formula  space group  case  functional  remark  result  experiment
LiGaS2  P21  +2.4% uniaxial strain along [100]  PBEsol  -  E(ε) − E(0) 1.697 meV per atom; uniaxial stress (+ tensile, − compressive) 1.230 GPa  -
AsSbSTe2  R3m  -  SevenNet-0+D3(BJ) (machine-learned potential)  -  E_form -0.1 eV atom⁻¹  -
Ti4FeIr2Ni  R-3m  -  PBEsol  -  mean density of states in a window of roughly ±0.2 eV centred on E_F 0.822 states/eV per atom; spin polarization P close to the Fermi level 17.87 %; maximum local spin moment 0.876 μ_B  -
AgCuAl3  R3m  -  EAM (force field)  -  G_Hill 33.49 GPa; Hill Young's modulus E_H 90.49 GPa; second-order elastic constant C11 156.1 GPa; second-order elastic constant C12 82.43 GPa; second-order elastic constant C13 72.84 GPa; second-order elastic constant C33 144.9 GPa  -
C2SiN4  Cc  applied [010]–[001] shear of +0.75%  PBE  doubtful  hole effective mass (harmonic mean over directions) 1.123 mₑ  -
InVAs2I2  Cm  -  PBE+D3(BJ)  -  maximum local spin moment 0.872 μ_B  -
Co (cobalt)  Fm-3m  -  MACE-MPA-0 (machine-learned potential)  -  G_Hill 105.5 GPa; Hill Young's modulus E_H 270.5 GPa; second-order elastic constant C11 292.8 GPa; second-order elastic constant C12 163.0 GPa; second-order elastic constant C44 146.2 GPa  Young's modulus = 199.7 GPa (β (fcc), 298 K), C11 = 225 GPa (298 K), C12 = 160 GPa (298 K), C44 = 92 GPa (298 K); Co (P63/mmc): shear modulus = 79 GPa
YPdGaO4  I4mm  -  PBE  doubtful  mean density of states in a window of roughly ±0.2 eV centred on E_F 0.139 states/eV per atom  -
SnGeCO  P3m1  -  LDA  -  E_form -0.2 eV atom⁻¹  -
MnCoP  P-62m  +2.4% biaxial strain in the (0001) plane  PET-OMat-S (machine-learned potential)  -  E(ε) − E(0) 10.86 meV per atom; mean biaxial stress (tension positive) 6.504 GPa  -
trigonal magnesium arsenide  -  -  PBEsol  -  computed lowest direct band-gap energy E_dir 0.904 eV  Mg3As2 (cubic, Ia-3): band gap = 2.6 eV
Sn3S4Se2  -  atomically thin sheet, lattice parameters set to Mo3S4Se2 values  PBEsol  -  mean density of states in a window of roughly ±0.2 eV centred on E_F 0.275 states/eV per atom  -
Hf2VN3  P-3m1  under biaxial strain of -1.2% in the (11-20) plane  r2SCAN  -  cell parameter a 3.130 Å; c 14.73 Å; density ρ 11.80 g cm⁻³; average nearest-neighbor distance 2.151 Å; distance from vanadium to the closest atom in its first coordination shell 2.025 Å; first-shell V bond distance (max.) 2.287 Å  -
Mn3IrN  Pm-3m  under biaxial strain of -0.5% in the (001) plane  PBE  doubtful  cell volume per atom 11 Å³ per atom  unstrained Mn3IrN (Pm-3m): volume = 11.98 Å³/atom (diffraction)
Ga3PAsSb  Imm2  -  PBE  -  cell parameter a 4.117 Å; b 4.118 Å; c 17.49 Å; density ρ 4.892 g cm⁻³; average nearest-neighbor distance 2.494 Å  -
α-LiAlO2  R-3m  +1% biaxial strain in the (0001) plane, other dimensions held  GLLB-SC  -  computed lowest direct band-gap energy E_dir 9.953 eV  -
α-Si3N4  P31c  -1.5% uniaxial strain along [11-20]  HSE06@PBE  -  computed lowest direct band-gap energy E_dir 6.253 eV  unstrained Si3N4 (P31c): optical gap = 5.6 eV (powder, diffuse reflectance edge)
PbZrNAs  P3m1  -  rev-vdW-DF2  -  cell volume per atom 22 Å³ per atom  -
Y2In3N5  R-3m  -  MACE-MPA-0 (machine-learned potential)  -  G_Hill 75.36 GPa; Hill Young's modulus E_H 191.9 GPa; second-order elastic constant C11 272.9 GPa; second-order elastic constant C12 98.21 GPa; second-order elastic constant C13 71.95 GPa; second-order elastic constant C33 245.6 GPa  -
MgZn3O4  Pc  -  r2SCAN  -  energy per atom referenced to the Cc atomic arrangement -0.300 meV per atom  -
MgCdGe2O4  Pm  -  HSE06@PBE  -  computed lowest direct band-gap energy E_dir 3.171 eV  -
Ti3Nb2C2N3  Imm2  under biaxial strain of -2.25% in the (001) plane  r2SCAN  -  cell volume per atom 10 Å³ per atom  -
Ca2AuAs  Fm-3m  -  HSE06  -  computed lowest direct band-gap energy E_dir 0.427 eV  -
Fe2BSb  P21  -  PBE  -  mean density of states in a window of roughly ±0.2 eV centred on E_F 0.669 states/eV per atom; spin polarization P close to the Fermi level -39.87 %; maximum local spin moment 2.315 μ_B  -